r2SCAN+rVV10 run on 3R-TaS2 in R3m, biaxially strained by -1% in the (0001) plane finished: mean atomic volume = 19 Å³/atom [expt.: unstrained TaS2 (Fmm2): volume = 35.06 Å³/atom (diffraction)]
PET-MAD-S 1.6 (machine-learned potential) run on TiNb2Al9 in Fmmm finished: mean atomic volume = 16 Å³/atom
r2SCAN run on CaLaNi2Si4 in Amm2, at 2 GPa finished: mean atomic volume = 17 Å³/atom
LDA run on AlGa2NAs2 in Imm2, uniaxial strain ε = +1.5% along [100] finished: mean atomic volume = 18 Å³/atom